Stillinger-Weber (force field) predicts that Zn8S7Se (P3m1) has a V/N of 20.2 Å³/atom.
DFT (PBEsol) gives AgCuS (P4/nmm) (at 4 GPa) a V/N of 14.8 Å³/atom. In experiments on AgCuS (Pmc21) at ambient pressure, the volume is 17.63 Å³/atom (120 K, diffraction).
rVV10 gives MoAsF (R3m) a V/N of 16.8 Å³/atom.
DFT (PBE) predicts that Co2 Fe3 Ni1 (No. 65) has a V/N of 11.5 Å³/atom.
rigid-ion Morse (force field) gives Ge1 O4 Si1 (No. 18) (pressurized to 4 GPa) a V/N of 8.7 Å³/atom.
DFT (PBEsol) predicts that Cu2In3 (C2/m) (at 5 GPa) has a V/N of 17.8 Å³/atom.
DFT (PBE) gives Cd1 Hg2 Mg1 Te4 (No. 25) (uniaxially strained by +1.5% along [001]) a V/N of 36.2 Å³/atom.
DFT (PBEsol) gives Cd2 Hg3 Mg1 Se6 (No. 156) (uniaxially strained by +2% along [1-100]) a V/N of 28.4 Å³/atom.
DFT (PBEsol) gives Ge3Sn3N8 (R-3m) a V/N of 11.6 Å³/atom.
PET-OMat-S (machine-learned potential) predicts that Ir3 O8 V1 (No. 65) has a V/N of 10.9 Å³/atom.
PET-OMAD-S (machine-learned potential) gives ZrVRe (Imma) a V/N of 16.6 Å³/atom.
GFN1-xTB (tight binding) gives Ti3CN2 (Immm) a V/N of 9.4 Å³/atom.
DFT (PBE) predicts that Ag1 Cl2 Cu1 (No. 156) (+2.4% isotropic strain within the (0001) plane) has a V/N of 23.8 Å³/atom.
DFT-LDA gives HfZr3Se8 (P-43m) (at 1 GPa) a V/N of 22.5 Å³/atom.
r2SCAN meta-GGA gives rock-salt HfC a V/N of 12.4 Å³/atom.
DFT (PBE) gives C1 Li1 (No. 71) (-1% isotropic strain within the (001) plane) a V/N of 11.6 Å³/atom. In experiments on unstrained C1 Li1 (Immm), the volume is 11.99 Å³/atom (diffraction).
revPBE gives Cu1 I1 Lu1 N1 (No. 156) a V/N of 21.2 Å³/atom.
DFT (PBEsol) predicts that Cu1 O6 W2 (No. 225) has a V/N of 12.5 Å³/atom.
DFT (PBE) predicts that C1 Ge1 Pb4 Sn2 (No. 6) has a V/N of 28.2 Å³/atom.
PET-MAD-S 1.6 (machine-learned potential) gives Ge1 Sb4 Si2 (No. 11) a V/N of 32.8 Å³/atom.
r2SCAN+SOC predicts that galena (PbS) (Fm-3m) has a V/N of 26.5 Å³/atom. When it is measured, the volume is 25.91 Å³/atom (150 K, diffraction).
DFT (PBE) gives Cl1 I1 Li6 O2 (No. 123) a V/N of 13.1 Å³/atom.
r2SCAN meta-GGA predicts that Ga5 In1 N6 (No. 156) has a V/N of 12.1 Å³/atom.
DFT (PBEsol) gives O6 Si2 Ti1 (No. 21) a V/N of 15.7 Å³/atom.
DFT (PBEsol) predicts that cubic SrTiO3 (Pm-3m) (-0.8% biaxial strain in the (001) plane) has a V/N of 11.7 Å³/atom. In the lab, unstrained SrTiO3 (Pm-3m) shows a volume of 11.91 Å³/atom (diffraction).
DFT (PBE) gives Al1 Nb1 O6 Sr2 (No. 123) a V/N of 12.3 Å³/atom.
PET-MAD-S 1.6 (machine-learned potential) gives Sn2SiC2 (R3m) a V/N of 18.0 Å³/atom.
PET-OMat-S (machine-learned potential) predicts that C2 Hf1 Nb1 (No. 123) has a V/N of 11.9 Å³/atom.
PET-OMAD-S (machine-learned potential) gives Al3 B3 N4 P2 (No. 8) a V/N of 12.4 Å³/atom.
DFT (PBEsol) gives C1 Ge5 Si3 Ta3 (No. 156) a V/N of 19.6 Å³/atom.
rigid-ion Morse (force field) gives Mg1 O2 Zn1 (No. 160) (+2.4% isotropic strain within the (0001) plane) a V/N of 12.2 Å³/atom.
DFT (PBEsol) predicts that Fe1 S4 Sb2 (No. 62) (pressurized to 9 GPa) (remark: doubtful) has a V/N of 17.0 Å³/atom. Experiment gives Fe1 S4 Sb2 (Pnma) at ambient pressure a volume of 21.65 Å³/atom (diffraction).